Computed values

According to r²SCAN+U, spinel LiCr$_2$O$_4$ has a largest atomic magnetic moment of 2.18 μB, a J$_s$ of 0.84 T, an absolute spin polarisation at the Fermi level of 100 % and an E(lowest non-FM order) − E(FM) of 21.6 meV per magnetic atom. According to hybrid DFT (HSE06), TlHgO$_2$Cl (C2/m) has a calculated E$_g$ (direct) of 0.96 eV and a mass density of 8.05 g/cm^3. According to r²SCAN+U, MnO (Cmc2$_1$) has a volume of 13.2 Å³ per atom. Experiment gives MnO (Fm-3m) a volume of 10.98 Å³/atom (diffraction). According to r²SCAN+rVV10, cubic double perovskite Ba$_2$YBiO$_6$ has a volume of 15.8 Å³ per atom. In the lab, it shows a volume of 15.73 Å³/atom (diffraction). According to HSE06+D3, Cs$_2$Hg$_3$Ge$_2$ (I2$_1$3) has a volume of 36.5 Å³ per atom. According to DFT (r2SCAN), TiNbS2 (P-6m2) has a volume of 15.2 Å³ per atom. According to r²SCAN+rVV10, TiRuS$_2$I$_2$ (Imm2) has a formation energy from the elements of -0.88 eV atom⁻¹. At the r²SCAN+U level, CaMnP2O7 (P-1) shows a net magnetization of 0.00 μB per atom. According to DFT (r2SCAN), Al(SO$_4$)(OH) (C2/c) has a mass density of 3.03 g/cm^3, a decomposition energy ΔE$_d$ (compound minus competing phases) of -18 meV per atom and a cohesive energy of 4.88 eV atom⁻¹. At the DFT (r2SCAN) level, Mn9Al (C2221) shows a mass density of 6.23 g/cm^3, a decomposition energy ΔE$_d$ (compound minus competing phases) of 9 meV per atom, a cohesive energy of 3.32 eV atom⁻¹ and a N(E$_F$) of 0.55 per eV per atom. At the DFT (r2SCAN) level, AuCa2N (Cmcm) shows a bulk elastic modulus of 65 GPa. According to rev-vdW-DF2, PdIF (I4mm) has a net magnetization of 0.00 μB per atom. According to DFT (r2SCAN), CaAlSi (Pnma) has a volume of 21.8 Å³ per atom. At the r²SCAN+rVV10 level, UMn$_2$C (P4/nmm) shows a volume of 15.4 Å³ per atom. According to a fit to the RPA's screening (on r²SCAN's bands), CaCl$_2$ (P$\bar{6}$2m) has a range-separation parameter of the model dielectric function of 1.35 Å⁻¹. According to hybrid DFT (HSE06), silicane (SiH) has a calculated E$_g$ (direct) of 3.04 eV.